{"formula": "B27 titanium monosilicide(100) slab", "case": "6.5 Å slab", "xc": "WC", "work function [eV]": 2.68}
{"formula": "ordered Ge₀.₅Si₀.₅O₂(100) slab", "sg": "Cmmm, no. 65", "case": "12.3 Å slab", "xc": "HSE06@PBE", "calculated smallest direct gap [eV]": 4.457}
{"formula": "WSeS", "sg": "Cm", "xc": "GW (G0W0@PBE)", "calculated band gap [eV]": 1.22, "measured": "WSeS (P3m1): optical gap = 1.89 eV (film, 1 layer, 4 K, reflectance contrast and photoluminescence)"}
{"formula": "Zr₆CN₅", "sg": "Cmmm, no. 65", "case": "O_N center (site 3 of 3), 10% O substitution", "xc": "r2SCAN", "density of states within about 0.4 eV of the Fermi level [states/eV per atom]": 0.312}
{"formula": "ilmenite-type MgSnO3", "sg": "R-3", "case": "(0001) surface, 18.8 Å film", "xc": "PBE+D3(BJ)", "remark": "doubtful: it includes the strain energy of another functional's geometry", "surface energy [J/m²]": 1.23}
{"formula": "Sc3CoC4", "sg": "Immm", "case": "(100) surface, 6.8 Å film", "xc": "PBEsol", "mean distance to the nearest neighbour [Å]": 1.812, "distance between the film's outermost nuclei [Å]": 5.281, "shortest distance between two atoms [Å]": 1.355}
{"formula": "PdNiGeSi", "sg": "Pmc21", "case": "(010) surface, 5.9 Å film", "xc": "PBEsol", "work function [eV]": 4.33}
{"formula": "ordered InSe₀.₇₅S₀.₂₅", "sg": "C2/m, no. 12", "case": "atomically thin sheet, 1-layer", "xc": "r2SCAN+D4", "remark": "doubtful", "electron affinity [eV]": 4.26}
{"formula": "Na₄MgCdCl₈", "sg": "P2/m, no. 10", "xc": "TPSS", "remark": "doubtful: it includes the strain energy of another functional's geometry", "formation energy [eV per atom]": -1.71}
{"formula": "thortveitite-type cadmium pyrovanadate(110) slab", "case": "11.1 Å slab", "xc": "PET-MAD-S 1.6 (machine-learned potential)", "surface energy [J/m²]": 0.54}
{"formula": "Ga₂NP", "sg": "P4̄m2, no. 115", "xc": "LDA", "lattice constant a [Å]": 3.492, "lattice constant c [Å]": 4.918}
{"formula": "TaPO5", "sg": "P4/nmm", "case": "(100) surface, 6.5 Å film", "xc": "PBEsol", "mean distance to the nearest neighbour [Å]": 1.641, "distance between the film's outermost nuclei [Å]": 6.184, "shortest distance between two atoms [Å]": 1.467}
{"formula": "VSe2", "sg": "P-3m1", "case": "sheet, 2 layers", "xc": "vdW-DF-cx", "remark": "not the ground state", "work function [eV]": 5.07, "measured": "VSe2 (P-3m1): work function = 5 eV (film, 1 layer, 300 K, synchrotron photoemission)"}
{"formula": "NaLiNb₂O₆", "sg": "R3, no. 146", "xc": "SevenNet-0 (machine-learned potential)", "volume [Å³ per atom]": 12.6}
{"formula": "orthorhombic manganese monophosphide", "sg": "Pnma, no. 62", "xc": "PET-OMat-S (machine-learned potential)", "volume [Å³ per atom]": 12.1, "measured": "volume = 12.34 Å³/atom (diffraction)"}
{"formula": "Au2AgSn3", "sg": "P-6m2", "xc": "r2SCAN", "volume [Å³ per atom]": 23.0}
{"formula": "indium oxide bromide (InOBr)", "sg": "Pmmn, no. 59", "case": "Ge_In center, substituted fraction x = 1/8", "xc": "PBE+D3", "remark": "doubtful: the moment doesn't fit the electron count, so bands are partly filled on this k-mesh", "calculated widest gap near the Fermi level [eV]": 1.351, "calculated gap between filled and empty levels [eV]": 0.000}
{"formula": "Ge₂Sb₂S₅", "sg": "P3̄m1, no. 164", "case": "atomically thin sheet, layer count 2", "xc": "r2SCAN+rVV10", "ionization energy [eV]": 5.42}
{"formula": "C15 HfMo₂", "case": "neutral V_Mo center, periodic cell with 24 atoms", "xc": "PBEsol", "mean outward shift of the defect site's first shell of neighbours [Å]": -0.126, "largest shift of a host atom [Å]": 0.130}
{"formula": "L10 NiCu", "xc": "PBE", "lattice constant a [Å]": 2.506, "lattice constant c [Å]": 3.604}
{"formula": "SnPt₄Se₁₀", "sg": "C2/m, no. 12", "xc": "LDA", "remark": "doubtful: it includes the strain energy of another functional's geometry", "formation energy [eV per atom]": -0.34}
{"formula": "Fe₂NiNO", "sg": "I4mm, no. 107", "xc": "PET-OMat-S (machine-learned potential)", "remark": "doubtful: it relaxed to a cell whose proportions differ from the given one's by over 8%; without LO-TO splitting", "highest zone-center phonon [cm⁻¹]": 556}
{"formula": "wurtzite aluminum monophosphide(101̄0) slab", "sg": "P6₃mc, no. 186", "case": "6.7 Å slab", "xc": "PBEsol", "electron affinity [eV]": 4.04}
{"formula": "ordered InAs₀.₄Sb₀.₆(100) slab", "sg": "I4̄m2, no. 119", "case": "4.6 Å slab", "xc": "LDA", "ionization energy [eV]": 4.98}
{"formula": "Li₂TaNbO₆", "sg": "R3, no. 146", "xc": "HSE06@PBE", "calculated widest gap near the Fermi level [eV]": 5.982, "calculated gap between filled and empty levels [eV]": 5.982}
{"formula": "titanium diarsenide (TiAs₂)", "sg": "Pnnm, no. 58", "case": "(010) face, 16.4 Å slab", "xc": "r2SCAN", "work function [eV]": 4.88}
{"formula": "Ga2AlPAs2", "sg": "P3m1", "case": "(11-20) surface, 6.0 Å film", "xc": "SCAN", "ionization energy [eV]": 5.50}
{"formula": "PbO", "sg": "Pmn21", "case": "sheet, 2 layers", "xc": "HSE06@PBE", "ionization energy [eV]": 5.52}
{"formula": "Rb₄GeS₄", "sg": "P4̄3m, no. 215", "case": "neutral V_Ge center, 36-atom supercell, elemental reference states", "xc": "PBEsol", "formation energy [eV]": 5.75}
{"formula": "tetragonal zircon bismuth vanadium tetraoxide(110) slab", "sg": "I4₁/amd, no. 141", "case": "7.7 Å slab", "xc": "r2SCAN+rVV10", "electron affinity [eV]": 5.30}
{"formula": "rutile zinc(II) fluoride(001) slab", "case": "7.8 Å slab", "xc": "HSE06@PBE", "electron affinity [eV]": 3.49}
{"formula": "MnNiS₂", "sg": "R3̄m, no. 166", "xc": "PET-OMat-S (machine-learned potential)", "volume [Å³ per atom]": 14.5}